Simulation summary

r2SCAN gives Li11Ge2Si2 [C2/m] a spin polarisation of the current, negative for the minority spin of 0.0 % and a ratio of the highest to the middle plasma frequency of 1.7.
G0W0 from r²SCAN gives Ra2BiNbO6 [I4/m] (start: r²SCAN) a least direct gap by G0W0 from r2SCAN of 3.65 eV and an excess of the least direct gap over the band gap by G0W0 from r2SCAN of 0.00 eV.
r2SCAN gives 3R-copper scandium oxide a density of 4.57 g/cm³.
r²SCAN+rVV10 with independent particles and G0W0's gap, at long wavelengths gives Mg3SnI6Cl2 [P-3m1] a long-wave birefringence by independent particles of 0.045 and a long-wave refractive index by independent particles of 2.07.
r2SCAN predicts that LuPaO4 [P4/mmm] has a formation energy of -3.98 eV/atom.
r2SCAN predicts that LaAu2Si2 [I4/mmm] has a formation energy of -0.58 eV/atom.
r²SCAN with independent particles and r²SCAN's gap gives MgTa2S4 [Imm2] an electronic permittivity by independent particles of 11.73 and a spread of the onset of absorption between polarisations of 0.13 eV.
HSE06 predicts that NaScSe2 [R-3m] has a calculated band gap of 2.18 eV.
r²SCAN+rVV10 predicts that RbKBr2 [Fm-3m] has a density of 3.66 g/cm³, an energy above competing phases of 23 meV/atom and a cohesive energy of 3.14 eV/atom.
r2SCAN gives calcium chlorite (Ca(ClO2)2) [C2/m] a volume of 14.8 Å³/atom. Experimentally, Ca(ClO2)2 (Ccce) has a volume of 14.84 Å³/atom (293 K, diffraction).
PBEsol, quasi-harmonic to first order gives Cu3Ge4As7 [C2] a mean linear thermal expansion at 300 K by PBEsol of 6.0 10⁻⁶/K, a mean linear thermal expansion from 300 to 1000 K by PBEsol of 6.7 10⁻⁶/K, a mean Grüneisen parameter at 300 K by PBEsol of 0.73 and a thermal pressure coefficient at 300 K by PBEsol of 1.33 MPa/K.
r²SCAN+rVV10 predicts that Li2BC [R3m] has a density of 1.53 g/cm³, an energy above competing phases of 19 meV/atom, a cohesive energy of 4.63 eV/atom and a states at Fermi level of 0.14 per eV per atom.